Simulation summary

We ran PBE+D3 on α-sodium hydroxide (space group #63) and found that its mean atomic volume is 10.4 A^3/atom. When NaOH (P21/m) is measured, the volume is 10.98 Å³/atom (diffraction). We ran PBEsol on Sn3Ge3Si2 (space group #156) (-1% (11-20) biaxial strain) and found that its mean atomic volume is 25.9 A^3/atom. When CdZnS2 (space group #156) is calculated with PBEsol, the mean atomic volume is 21.9 A^3/atom. We ran PBE on tetragonal lanthanum dicarbide (space group #139) and found that its mean atomic volume is 17.1 A^3/atom. When it is measured, the volume is 16.95 Å³/atom (diffraction). When Mg3ZnO4 (space group #156) (-3% (11-20) biaxial strain) is calculated with PBEsol, the mean atomic volume is 11.6 A^3/atom. When In2GaAlSb4 (space group #115) (+3% uniaxial strain parallel to [001]) is calculated with PBE+D3(BJ), the mean atomic volume is 32.0 A^3/atom. We ran PBE+D3(BJ) on B4N3Sb (space group #44) and found that its mean atomic volume is 13.4 A^3/atom. We ran MACE-MPA-0 (machine-learned potential) on WVO4 (space group #65) (-2.4% uniaxial strain parallel to [100]) (remark: doubtful: it relaxed to a cell whose proportions differ from the given one's by over 8%) and found that its mean atomic volume is 11.4 A^3/atom. We ran PBE on V3Fe3Sn2 (space group P-6m2) (+4.5% uniaxial strain along [0001]) and found that its mean atomic volume is 15.0 A^3/atom. When Ga3P2As (space group #44) is calculated with GFN1-xTB (tight binding), the mean atomic volume is 22.9 A^3/atom. When rutile tantalum dioxide is calculated with PBEsol, the mean atomic volume is 11.7 A^3/atom. In the lab, TaO2 (I41/a) shows a volume of 11.31 Å³/atom (diffraction). When MgSnTa2O8 (space group #38) is calculated with PET-OMat-S (machine-learned potential), the mean atomic volume is 14.1 A^3/atom. When Mn3Co3Sn2 (space group #99) is calculated with PBE (remark: not the ground state), the mean atomic volume is 14.1 A^3/atom. We ran LDA on alpha-tin and found that its mean atomic volume is 34.2 A^3/atom. As measured, Sn (Fd-3m) has a volume of 34.19 Å³/atom (diffraction). When HfZrN2 (space group #187) (-0.75% uniaxial strain parallel to [1-100]) is calculated with PBEsol, the mean atomic volume is 11.5 A^3/atom. We ran SevenNet-l3i5 (machine-learned potential) on Zn4Te3O (space group #215) and found that its mean atomic volume is 24.7 A^3/atom. We ran MACE-MPA-0 (machine-learned potential) on PdNi7Si8 (space group #6) (-1% (010) biaxial strain) and found that its mean atomic volume is 12.4 A^3/atom. We ran r²SCAN on BaZrO2Se (space group #123) (under an applied pressure of 5 GPa) and found that its mean atomic volume is 18.9 A^3/atom. We ran r²SCAN on Y2CdP2Br2 (space group #160) (-0.75% (0001) biaxial strain) and found that its mean atomic volume is 29.2 A^3/atom. When TiSeS (space group #74) is calculated with PBEsol, the mean atomic volume is 19.8 A^3/atom. We ran LDA on Ga2AlBN4 (space group #6) (-2% (001) biaxial strain) and found that its mean atomic volume is 9.2 A^3/atom. When GaAlO3 (space group #148) (+2.4% (10-10) biaxial strain) is calculated with PBE, the mean atomic volume is 9.7 A^3/atom. When Co2PdNi3 (space group P3m1) (-4.5% biaxial strain in the (0001) plane) is calculated with EAM (force field), the mean atomic volume is 11.1 A^3/atom. When Pt3Pd3GeSi2 (space group P-62m) (+2.4% biaxial strain in the (0001) plane) is calculated with r²SCAN, the mean atomic volume is 15.0 A^3/atom. When RuNiGaAl (space group #99) is calculated with PET-OMAD-S (machine-learned potential), the mean atomic volume is 12.6 A^3/atom. We ran PBEsol on Na3AgH4O4 (space group #8) and found that its mean atomic volume is 10.3 A^3/atom. When BaAgAs (space group #194) is calculated with PET-OMAD-S (machine-learned potential), the mean atomic volume is 26.9 A^3/atom. In the lab, BaAgAs (P63/mmc) shows a volume of 27.32 Å³/atom (diffraction). When matlockite PbFCl (-1% (100) biaxial strain) is calculated with LDA, the mean atomic volume is 18.7 A^3/atom. Measurements on unstrained PbFCl (P4/nmm) find a volume of 20.31 Å³/atom (diffraction). We ran PBE+U on Na2Li3NiF8 (space group C2/m) and found that its mean atomic volume is 12.2 A^3/atom. We ran PBE on PtAuSn8 (space group C222) (+2.4% biaxial strain in the (010) plane) and found that its mean atomic volume is 26.4 A^3/atom. When indium(III) sulfide (space group #167) (+1% (10-10) biaxial strain) is calculated with rev-vdW-DF2, the mean atomic volume is 23.1 A^3/atom. Measurements on unstrained In2S3 (R-3c) find a volume of 21.83 Å³/atom (diffraction). We ran PBE on Tm2Ni7AsP3 (space group #31) and found that its mean atomic volume is 13.5 A^3/atom.